Computed values

Q: What does SevenNet-l3i5 (machine-learned potential) give for tetragonal Hg2 Mg1 Te3 (No. 119)?
A: The arithmetic mean of the Voigt and Reuss shear moduli is 11.84 GPa, the modulus of elasticity (Hill average) is 31.83 GPa, the elastic stiffness constant C11 is 53.65 GPa, the elastic stiffness constant C12 is 19.33 GPa, the elastic stiffness constant C13 is 29.45 GPa and the elastic stiffness constant C33 is 42.36 GPa.

Q: What does r2SCAN+D3(BJ) give for the (010) monoclinic La3 Lu1 O6 surface (No. 8) (5.8 Å thick) (remark: doubtful: the cell's symmetry or starting geometry may have kept it from a lower structure)?
A: The calculated direct gap E_g,dir is 2.978 eV.

Q: What does DFT-LDA give for orthorhombic ordered Ba0.5Sr0.5HfO3 (No. 65)?
A: The harmonic mean of the directional hole effective masses is 1.229 mₑ.

Q: What does PBE+D3 give for the (11-20) rhombohedral Al1 In1 O3 surface (No. 160) (9.7 Å thick)?
A: The CBM depth below vacuum is 4.3 eV.

Task: estimate the DFT (PBEsol) result for Ga2Al3PAs4 (I-4m2).
Answer: frequency of the lowest Γ-point optical mode (negative values denote imaginary frequencies) 60.01 cm-1

Q: What does DFT (PBEsol) give for Ga at the Al position (site 3 of 3) in monoclinic zirconium trialuminide (No. 12) (1 out of 24)?
A: The substitution energy is -0.1 eV.

Task: estimate the DFT (PBEsol) result for monoclinic C3 N3 Nb2 Ti4 (No. 6).
Answer: electronic DOS in a window of about ±0.4 eV centered on the Fermi energy 0.333 states/eV per atom

Q: What does DFT (PBE) give for a neutral native N interstitial in WC-type tantalum nitride (supercell of 36 atoms)?
A: The largest host-atom relaxation distance is 0.634 angstrom.

Q: What does rev-vdW-DF2 give for a sheet of Bi2S3 (R-3m) (3 layers)?
A: The CBM depth below vacuum is 5.6 eV.

Task: estimate the PET-OMat-S (machine-learned potential) result for monoclinic Ge1 Ni2 Pd1 Pt1 Si3 (No. 6).
Answer: incompressibility 152 GPa

Q: What does MACE-MPA-0 (machine-learned potential) give for the (010) surface of Cd2SiO4 (Pbam) (14.6 Å film)?
A: The γ_surf is 1.1 J/m^2.

Q: What does PBE+D3(BJ) give for a 2D sheet of rhombohedral Bi2 Se1 Te2 (No. 166) (1 layer thick)?
A: The CBM depth below vacuum is 4.5 eV.

Q: What does PBE+D3(BJ) give for neutral antisite As on the Al sublattice (next to 4 P) in monoclinic ordered Ga0.4Al0.6P0.6As0.4 (No. 8) (30-atom cell, μ_i = μ_i(pure element)) (remark: doubtful: it includes the strain energy of another functional's geometry)?
A: The E_form is 2.6 eV.

Task: estimate the SCAN result for Hf2NbTa2C5 (Imm2).
Answer: electronic DOS in a window of about ±0.4 eV centered on the Fermi energy 0.272 states/eV per atom

Task: estimate the DFT (PBE) result for tetragonal Cs2 O8 Se1 Te1 (No. 119).
Answer: electronic DOS in a window of about ±0.4 eV centered on the Fermi energy 0.807 states/eV per atom

Task: estimate the DFT (PBEsol) result for monoclinic Al2 B9 Ge1 Sb12 (No. 8) (two solute atoms near each other) (remark: doubtful: the cells may differ in a second way, such as a distortion that only some of them made, so their differences needn't come from the stated change).
Answer: shortest Ge–Ge distance 4.620 angstrom

Q: What does LAK give for a 2D sheet of As1 Cr1 S4 (remark: not the ground state)?
A: The CBM depth below vacuum is 5.4 eV.

Task: estimate the HSE06@PBE result for the (11-20) rhombohedral sodium yttrium sulfide surface (No. 166) (9.8 Å thick).
Answer: ionization potential (IP) 5.4 eV

Task: estimate the PET-OMat-S (machine-learned potential) result for LiSbSeS (Pm).
Answer: formation energy from the elements -0.6 eV atom⁻¹

Task: estimate the r2SCAN+SOC result for the (101) tetragonal Al1 Th2 surface (No. 140) (9.0 Å thick).
Answer: workfunction 3.2 eV

Q: What does DFT-LDA give for C substituting for H in BaGa2H2 (P-3m1) (1 in 12) (remark: doubtful: it includes the strain energy of another functional's geometry)?
A: The substitution energy is 5.4 eV.

Q: What does AM05 give for the (11-20) trigonal Al1 N2 W1 surface (No. 156) (8.9 Å thick)?
A: The electronic DOS in a window of about ±0.2 eV centered on the Fermi energy is 0.281 states/eV per atom.

Task: estimate the rev-vdW-DF2 result for monoclinic S8 Sn3 Zr1 (No. 12).
Answer: calculated HOMO-LUMO gap 0.146 eV

Task: estimate the PBE+D3(BJ) result for a 2D sheet of hexagonal ordered InSe0.5S0.5 (No. 186) (2-layer) (remark: doubtful).
Answer: ionization potential (IP) 6.1 eV

Q: What does DFT (PBE) give for the neutral As vacancy in NiAs-type aluminum arsenide (supercell of 72 atoms) (remark: doubtful)?
A: The electronic DOS in a window of about ±0.4 eV centered on the Fermi energy is 0.175 states/eV per atom.

Q: What does vdW-DF2 give for N at the O position (site 4 of 4) in monoclinic La1 Nb2 O8 Y1 (No. 5) (1 out of 16)?
A: The calculated widest gap in the density of states around E_F is 2.260 eV and the calculated HOMO-LUMO gap is 0.863 eV.

Task: estimate the DFT (PBEsol) result for orthorhombic strontium chloride (No. 58).
Answer: average volume per atom 33 Å³ per atom
In the lab, SrCl2 (Fm-3m) shows a volume of 28.30 Å³/atom (diffraction).

Q: What does DFT (PBEsol) give for the (100) tetragonal Fe1 Ga1 Mo1 surface (No. 107) (7.1 Å thick) (remark: doubtful)?
A: The electronic DOS in a window of about ±0.2 eV centered on the Fermi energy is 1.062 states/eV per atom.

Task: estimate the DFT (PBE) result for the (001) surface of Ni3Ga4 (C2/m) (4.6 Å film).
Answer: γ_surf 1.0 J/m^2

Task: estimate the DFT (PBE) result for the (100) orthorhombic Ni1 Pt1 Si2 surface (No. 31) (5.3 Å thick).
Answer: average nearest-neighbor distance 2.306 angstrom, film thickness measured between the outermost atomic centers 3.399 angstrom and minimum nearest-neighbour distance 2.250 angstrom

Q: What does rev-vdW-DF2 give for a 2D sheet of monoclinic C2 Co1 N2 S2 (No. 12) (2-layer)?
A: The workfunction is 4.8 eV.

Task: estimate the DFT (r2SCAN) result for C substituting for N (site 5 of 8) in Si3Ge3N8 (Pm) (6.25% C).
Answer: M_tot per cell 1 μ_B and maximum site-projected spin moment 0.248 μ_B